Crystal, Space group, Case, Theory, Remark, Result, experiment
Fe2Co2Pt, R3m, -, r²SCAN, -, a 2.666 angstrom; cell length c 30.42 angstrom, -
CaS2C2O6F6, R-3, -, HSE06+D3, -, a 5.444 angstrom; cell length c 31.11 angstrom; calculated density 2.110 g/cm^3; average nearest-neighbor distance 1.440 angstrom; mean interlayer spacing ⟨d⟩ 10.37 angstrom, a = 5.605 Å (synchrotron X-ray powder diffraction)
TaAlSi, P3212, "(0001) surface, thickness t = 9.0 Å", MS-B86bl, -, work function 3.90 eV, -
Al8N4P2SbAs, Pm, -, MACE-MPA-0 (machine-learned potential), -, "polycrystalline shear modulus in the Voigt-Reuss-Hill approximation 38.83 GPa; Young's modulus E in the Hill approximation 103.1 GPa; highest zone-center phonon frequency of the computed cell 626.0 1/cm; Hill-averaged Poisson ratio 0.328; polycrystalline longitudinal sound velocity 6.639 km/s; speed of sound (shear waves, polycrystal) 3.361 km/s", -
LaCoSb2, P4/nmm, "(100) surface, 10.9 Å film", WC, -, D(E) averaged from about 0.2 eV below to about 0.2 eV above E_F 0.633 states/eV per atom; electron spin polarization in an energy window around E_F 2.94 %; maximum site-projected spin moment 0.981 Bohr magnetons, -
SrNiGeN, P4/nmm, "(1 0 0) surface, thickness t = 3.8 Å", PET-OMat-S (machine-learned potential), -, surface energy per unit area 0.92 J/m^2, -
CaGa2As2O7, R32, "F-for-O substitution (F_O) (2-fold site), 1 out of 21", r²SCAN, -, total spin moment per cell 1 Bohr magnetons; maximum site-projected spin moment 0.052 Bohr magnetons, -
SrPd4Al8, C2/m, "neutral Pd-on-Al antisite defect (Pd_Al) (10-fold site), 26 atoms/cell", GGA-PBEsol, -, D(E) averaged from about 0.4 eV below to about 0.4 eV above E_F 0.360 states/eV per atom, -
Y3PtPd2Sn3, P31m, -, HSEsol, -, D(E) averaged from about 0.4 eV below to about 0.4 eV above E_F 0.296 states/eV per atom, -
Ag5F4Br, I4/m, "(1 0 0) surface, thickness t = 11.7 Å", WC, -, computed E_g (direct) 0.577 eV, -
ordered RhAsTe0.25Se0.75, R3, -, GGA-PBEsol, -, incompressibility 147 GPa, -
Cd3Se2Te, Imm2, "P-for-Se substitution (P_Se), 1 out of 10", LDA, doubtful: it includes the strain energy of another functional's geometry, substitutional energy 1.87 eV, -